Calculated properties

Task: estimate the r2SCAN result for La$_{4}$Ga$_{2}$Pb$_{3}$Ge$_{3}$ (C2, #5).
Answer: DOS near E$_{F}$ (about ±0.4 eV) 0.455 states/eV per atom

Q: What does HSE06 give for TiSiC2 (P3m1) (-1% uniaxial strain along [0001])?
A: The average lateral strain is 0.204 %.

Task: estimate the TASK result for NbSiC$_{2}$ (R3m, #160).
Answer: theoretical energy gap 0.00 eV

Task: estimate the r²SCAN+D3(BJ)-ATM result for ordered ZnSe$_{0.125}$Te$_{0.875}$ (P-4m2, #115).
Answer: volume 27.4 Å³/atom

Q: What does PBEsol give for Ba$_{3}$In$_{2}$Zn (P4/mmm, #123) (remark: without LO-TO splitting)?
A: The ω$_{max}$(Γ) is 98 cm⁻¹.

Task: estimate the PET-MAD-S 1.6 (machine-learned potential) result for CsMgBeF$_{5}$ (P1, #1).
Answer: lowest optical phonon frequency at Γ (imaginary shown as negative) 38.01 cm⁻¹

Task: estimate the GFN1-xTB (tight binding) result for PbSi$_{3}$CGe$_{3}$ (R3m, #160).
Answer: theoretical energy gap 0.00 eV

Q: What does PBEsol give for GaGeSb (P-3m1) (remark: without LO-TO splitting)?
A: The ω$_{max}$(Γ) is 243 cm⁻¹.

Task: estimate the AM05 result for PtNi (R-3m, #166).
Answer: DOS near E$_{F}$ (about ±0.2 eV) 1.536 states/eV per atom, average electron speed at the Fermi level 3.282 10⁵ m/s, spin polarisation of the electronic states near the Fermi level -69.41 % and largest on-site spin moment 0.843 μ_B
Experiment gives Ni0.5Pt0.5 (alloy, Fm-3m) an ordered moment of 0.28 μB (for Ni, magnetic diffuse neutron scattering).

Q: What does r²SCAN+D3(BJ) give for CaAl$_{2}$O$_{4}$ (Fd-3m, #227) (remark: without LO-TO splitting)?
A: The ω$_{max}$(Γ) is 787 cm⁻¹.

Q: What does HSE06 give for Mg$_{6}$Al$_{2}$N (Fm-3m, #225)?
A: The formation enthalpy is -0.15 eV per atom.

Task: estimate the BLYP result for Ba2LuAsO6 (Fm-3m).
Answer: total (electronic + ionic) dielectric constant 25.7

Q: What does r²SCAN+D3(BJ)-ATM give for SrCu$_{2}$SiS$_{4}$ (I-42m, #121) (+2.4% (001) biaxial strain) (remark: without LO-TO splitting)?
A: The ω$_{max}$(Γ) is 518 cm⁻¹.

Q: What does r2SCAN give for GaGeSb$_{2}$ (R-3m, #166)?
A: The volume is 23.9 Å³/atom.

Q: What does HISS+SOC give for WMo$_{2}$S$_{5}$Te (P3m1, #156)?
A: The theoretical energy gap is 0.21 eV.

Q: What does r2SCAN give for ilmenite ZnSnO$_{3}$ (uniaxial strain ∥ [0001]: +1.2%)?
A: The lowest optical phonon frequency at Γ (imaginary shown as negative) is 115.3 cm⁻¹.

Task: estimate the r2SCAN result for FeAl$_{3}$ (P4$_{2}$/mnm, #136).
Answer: volume 15.2 Å³/atom

Task: estimate the HSE06 result for DyZr$_{2}$N$_{3}$ (P-3m1, #164).
Answer: volume 12.7 Å³/atom

Q: What does HSE06 give for Ti$_{3}$Zn$_{2}$Al (P2/m, #10)?
A: The DOS near E$_{F}$ (about ±0.4 eV) is 0.587 states/eV per atom.

Task: estimate the r2SCAN result for 2H-GaSb.
Answer: formation enthalpy -0.22 eV per atom
Experimentally, GaSb (F-43m) has a formation enthalpy of -0.217 eV/atom (298 K).

Q: What does r2SCAN give for Ag$_{2}$CdGeS$_{4}$ (I-4, #82) (+0.75% (001) biaxial strain) (remark: without LO-TO splitting)?
A: The ω$_{max}$(Γ) is 366 cm⁻¹.

Q: What does PBEsol give for wurtzite BAs (P6$_{3}$mc, #186) (-4.5% uniaxial deformation along [0001], cell otherwise fixed)?
A: The theoretical minimum direct energy gap is 1.719 eV.
Experimentally, unstrained BAs (F-43m) has a smallest direct gap of 4.12 eV (298 K, ellipsometry).

Task: estimate the PBEsol+SOC result for Ca$_{3}$CoO$_{6}$ (C2/m, #12).
Answer: theoretical energy gap 0.00 eV

Q: What does HSE06 give for SrGaB$_{2}$O$_{6}$ (R-3, #148)?
A: The volume is 11.4 Å³/atom.